Simulation summary

La6AgSb5 (C2/m) (compare: mixture) was studied in RPBE, where its band gap in RPBE equals 0.00 eV.
Within RPBE, monoclinic GeSiO<sub>4</sub> (C2/c, monoclinic) (compare: mixture) is found to have a band gap in RPBE of 3.78 eV.
Within RPBE, tetragonal Mo<sub>4</sub>Ge<sub>3</sub>Si<sub>5</sub> (P4/nmm, tetragonal) (compare: mixture) is found to have a band gap in RPBE of 0.00 eV.
trigonal Zr<sub>5</sub>N<sub>6</sub> (P-3m1, trigonal) (compare: mixture) was studied in RPBE, where its band gap in RPBE equals 0.00 eV.
hexagonal Au<sub>5</sub>Ba (P6/mmm, hexagonal) (compare: mixture) was studied in RPBE, where its band gap in RPBE equals 0.00 eV. When Au5Ba (P6/mmm) is measured, the band gap is 0 eV (a metal, no gap).
orthorhombic Be<sub>2</sub>Co (Cmmm, orthorhombic) (compare: elements) was studied in RPBE, where its band gap in RPBE equals 0.00 eV.
AlZr<sub>2</sub>N MAX phase (compare: mixture) was studied in RPBE, where its band gap in RPBE equals 0.00 eV.
Within RPBE, YIrAl2 (Cmcm) (compare: mixture) is found to have a band gap in RPBE of 0.00 eV.
Within RPBE, trigonal Ti<sub>5</sub>NaO<sub>4</sub> (P-3m1, trigonal) (compare: mixture) is found to have a band gap in RPBE of 0.00 eV.
Within RPBE, triclinic SnAl<sub>2</sub>In<sub>6</sub>ZnN<sub>10</sub> (P1, triclinic) (compare: mixture) is found to have a band gap in RPBE of 0.25 eV.
orthorhombic SrB<sub>12</sub>O<sub>19</sub> (Pmn2<sub>1</sub>, orthorhombic) (compare: mixture) was studied in RPBE, where its band gap in RPBE equals 6.95 eV.
Within RPBE, 2H-Si (compare: elements) is found to have a band gap in RPBE of 0.55 eV. Experiment gives it a band gap of 1.2 eV (4-layer polytype, optical transmission).